Calculated properties

tetragonal CsPb2Br5 (I4/mcm) / HSE06 / energy of formation: -1.3 eV/atom
Ba2YGaTe5 (#36) / r2SCAN0 / lattice constant a: 4.472 Å / lattice constant b: 20.387 Å / lattice constant c: 14.254 Å; vs measured: a = 4.441, b = 20.035, c = 14.053 Å (153 K, diffraction, on the paper's own axes)
Rb3Sb2Br9 (P-3m1) / BEEF-vdW / energy of formation: -1.2 eV/atom
rock-salt TaC / r2SCAN+D3 / isotropic shear modulus: 238 GPa / isotropic Young's modulus: 581 GPa / isotropic Poisson's ratio: 0.222 / elastic constant C11: 778 GPa / elastic constant C12: 133 GPa / elastic constant C13: 133 GPa; vs measured: shear modulus = 216 GPa (room-temperature experiment of Brown et al. 1966), Young's modulus = 560 GPa, Poisson's ratio = 0.24 (298 K), C11 = 550 GPa (B1, single crystal, neutron data), C12 = 150 GPa (B1, single crystal, neutron data)
brannerite-type MgV2O6 (#12) / LAK / volume: 12 Å³/atom; vs measured: volume = 11.28 Å³/atom (diffraction)
D022 VAl3 / PBE0 / volume: 14 Å³/atom
alpha-spodumene (LiAlSi2O6) / r2SCAN+D4 / bulk modulus: 150 GPa; vs measured: bulk modulus = 145 GPa (resonant ultrasound spectroscopy)
ErCl3 (#12) / revTPSS (remark: it relaxed far from the starting structure; 4f levels left out) / calculated least direct gap: 5.47 eV
AlOCl (#59) / r2SCANh / calculated band gap: 7.5 eV
Cs2ZnSn3Se8 (#19) / r2SCAN+rVV10 / volume: 32 Å³/atom; vs measured: volume = 32.44 Å³/atom (293 K, diffraction)
zinc-blende BeTe, geometry optimized with r2SCAN / HISS / calculated band gap: 3.0 eV; vs measured: band gap = 2.8 eV (indirect)
CsInTe2 (#15) / revTPSS / energy of formation: -0.8 eV/atom
TiS3 (P21/m) / r²SCAN / cohesive energy: 4.52 eV per atom
aragonite-type PbCO3 / r2SCAN+D4 / lattice constant a: 6.042 Å / lattice constant b: 5.181 Å / lattice constant c: 8.519 Å; vs measured: a = 5.182, b = 8.495, c = 6.144 Å (aragonite type, single crystal, 300 K, Pmcn setting, single-crystal XRD, on the paper's own axes)
tetragonal Mo2N / optB86b-vdW / elastic constant C33: 404 GPa / elastic constant C44: 54.1 GPa / elastic constant C66: 152 GPa
BaTm2ZnO5 (#62) / PBE+D3 (remark: of the electrons alone, at long wavelengths) / refractive index: 2.12 / birefringence: 0.0214
sillenite Bi12TiO20 / LDA / energy of formation: -1.6 eV/atom
LiOH (#129) / optB88-vdW / energy of formation: -1.7 eV/atom; vs measured: formation enthalpy = -487.23 kJ/mol (298 K)
Ba4Ga4SnSe12 (#114) / r2SCAN0 / energy of formation: -1.5 eV/atom
MnSn2 (I4/mcm) / BLYP (remark: in its own antiferromagnetic order) / net moment: 0.0 μB/atom
CsMnBr3 (#194) / PBE / spin moment of Mn: 4.37 μB; vs measured: ordered moment = 3.3 μB (for Mn, neutron diffraction)
L21 Co2TiSn / vdW-DF-cx / spin moment of Co: 1.04 μB / spin moment of Ti: 0.02 μB; vs measured: ordered moment = 1.03 μB (for Co, Moment per Co)
T′-Nd2CuO4 (#139) / LAK (remark: without LO-TO splitting) / top optical phonon: 502 cm-1; vs measured: highest zone-centre phonon = 511 cm⁻¹ (tetragonal T' structure, single crystal, infrared reflectivity)
LuPd3 (#221) / PET-MAD (a learned potential that was trained on r2SCAN), at its own relaxed structure and not DFT's / volume: 17 Å³/atom; vs measured: volume = 16.43 Å³/atom (diffraction)
LuN (#225) / r2SCAN0 / volume: 13 Å³/atom; vs measured: volume = 13.53 Å³/atom (diffraction)
TaCl3 (#12) / r2SCANh / net moment: 0.0 μB/atom
Co2MnGe (Fm-3m) / MS2 / lattice constant a: 5.670 Å; vs measured: a = 5.743 Å (L2_1 full Heusler)
Bi3(TeO6)(BO3) (#173) / r2SCAN+D4 / volume: 14 Å³/atom; vs measured: volume = 13.97 Å³/atom (293 K, diffraction)
RbAg2SbS4 (#154) / vdW-DF-cx / lattice constant a: 6.598 Å / lattice constant c: 16.588 Å; vs measured: a = 6.63, c = 16.7 Å (crystal structure determination)
scacchite (MnCl2) (R-3m) / RPBE (remark: in its own antiferromagnetic order) / net moment: 0.0 μB/atom
spinel CdIn2S4, geometry optimized with r2SCAN / QSGW with the vertex / calculated least direct gap: 2.68 eV; vs measured: smallest direct gap = 2.62 eV (300 K, absorption)
gray antimony (Sb) / OFR2 / isotropic shear modulus: 28.9 GPa / isotropic Young's modulus: 72.8 GPa / isotropic Poisson's ratio: 0.260 / elastic constant C11: 114 GPa / elastic constant C12: 37.2 GPa / elastic constant C13: 33.4 GPa; vs measured: shear modulus = 20 GPa (trigonal), Young's modulus = 78 GPa (rhombohedral), Poisson's ratio = 0.33 (293 K), C11 = 99.4 GPa (single crystal, 298 K), C12 = 31.4 GPa (trigonal, single crystal, 298 K), C13 = 29.2 GPa (single crystal, 295 K)